First-principles data

InAs, (110) slab, with a thickness of about 9 Å; HSE06@PBE; ionisation energy: 5.2 eV
InAlTe3 (R-3); rev-vdW-DF2 (remark: doubtful); DOS near EF (about ±0.4 eV): 0.080 states/eV per atom
W2MoGeSi5 (Cm); DFT-r2SCAN; unit cell dimension a: 7.870 Å; b-axis lattice constant: 4.567 Å; lattice constant c: 7.901 Å
InGaNSb (11-20) (R3m), thickness t = 7.8 Å; PW91; conduction band minimum below the vacuum level: 4.3 eV
InGaAlAs3 (Imm2), (100) surface, 6.2 Å film; DFT-HSE06; conduction band minimum below the vacuum level: 4.6 eV
MoSSe (Pm), two-dimensional crystal, 1L; PBE+rVV10L; computed energy band gap: 1.7 eV; vs expt.: MoSSe (P3m1): band gap 1.96 eV (film, 1 layer, 13 K, scanning tunnelling spectroscopy)
InAlAs2 (P1), neutral vacant arsenic site (site 1 of 6), 24-atom supercell; DFT-r2SCAN (remark: doubtful: the moment doesn't fit the electron count, so bands are partly filled on this k-mesh); computed maximum gap around the Fermi energy: 0.278 eV; computed E_gap (HOMO-LUMO): 0.000 eV
β-Sn3N4, neutral copper interstitial, in the nitrogen-rich limit, using a cell of 28 atoms; DFT-PBE; E_form: 1.2 eV
CdSbSe3 (C2/m); PBE+D3(BJ); cell volume per atom: 27 Å^3/atom
HfVSe4 (P2/m); PBE+D3(BJ); net magnetization: 0.2 μB per atom
TaNb2P3 (C2), molybdenum at the niobium position (site 1 of 3), 12.5% Mo-doped; DFT-r2SCAN; computed E_gap (HOMO-LUMO): 0.000 eV
MoFe2B4 (001) (Immm), thickness t = 6.3 Å; DFT-PBEsol; average distance from each atom to its closest neighbor: 1.939 Å; film thickness measured between the outermost atomic centers: 4.554 Å; closest atom–atom distance: 1.794 Å
HfNbAlC (P-3m1); DFT-r2SCAN; DOS near EF (about ±0.2 eV): 0.310 states/eV per atom
Zr2RuFeSe2 (11-20) (R3m), thickness t = 8.4 Å; PET-OMat-S (machine-learned potential); surface energy per unit area: 1.1 J m⁻²
Al7P3As4 (C2), magnesium at the aluminum position (site 2 of 4), 1 out of 14; vdW-DF2 (remark: doubtful: it includes the strain energy of another functional's geometry); ΔE_sub: 1.1 eV
Ti2Zn, (001) film, about 11 Å thick, with Zr for the outermost Ti; DFT-PBEsol; electron work function: 4.3 eV
CoNiAlIn (I4/mmm); PET-OMat-S (machine-learned potential); cell volume per atom: 14 Å^3/atom
Ge2Si (P3m1), neutral vacant silicon site (site 2 of 4), in the silicon-rich limit, using a cell of 36 atoms; PET-OMat-S (machine-learned potential); E_form: 2.4 eV
TiMoNi4 (110) (C2/m), thickness t = 10.1 Å; DFT-PBEsol; electron work function: 4.6 eV
ZrSSe (C2/m), neutral sulfur-on-selenium antisite defect, relative to the pure elements, supercell of 36 atoms; r2SCAN+D3(BJ); E_form: -0.4 eV
Si3Ge5 (P-43m), neutral vacant silicon site, 32-atom supercell; DFT-PBE; average nearest-neighbor outward relaxation at the defect site: -0.254 Å; maximum host-atom displacement: 0.349 Å
minrecordite CaZnC2O6; DFT-PBE; cell volume per atom: 11 Å^3/atom
MnNiTi2O6 (R3), neutral Mn-on-Ni antisite, 40-atom cell; DFT (LDA); computed maximum gap around the Fermi energy: 0.472 eV; computed E_gap (HOMO-LUMO): 0.191 eV
Sc2Pt3Si2 (010) (Pbam), thickness t = 8.7 Å; SevenNet-0 (machine-learned potential); surface energy per unit area: 1.3 J m⁻²
B2SbP (P-4m2); B3LYP; computed energy band gap: 1.9 eV
Sb4SeTe5 (010) (Cm), thickness t = 4.2 Å; PET-OMat-S (machine-learned potential); surface energy per unit area: 0.1 J m⁻²
GaAl5N6 (P3m1), scandium at the aluminum position (site 3 of 5), 1 out of 20; DFT-PBEsol; ΔE_sub: 0.2 eV
CrGe2Se3 (Immm); PET-OMat-S (machine-learned potential); formation energy: -0.2 eV/atom
Cs4Br3Cl (Im-3m); DFT-PBEsol; mean electronic dielectric constant ε∞: 3.134; mean long-wavelength refractive index: 1.770; double refraction (ne − no): 0.000
CdBe4Se5 (100) (I-4m2), thickness t = 5.6 Å; DFT-PBEsol; computed energy band gap: 0.8 eV
CoNiGeSi (010) (Pmc21), thickness t = 11.6 Å; MACE-MPA-0 (machine-learned potential); surface energy per unit area: 2.0 J m⁻²
SrLaAlO4 (I4mm), nitrogen at the oxygen position (site 2 of 3), 1 out of 20; DFT-PBEsol; total spin magnetic moment of the cell: 1 μB; highest spin magnetic moment among all atomic sites: 0.563 μB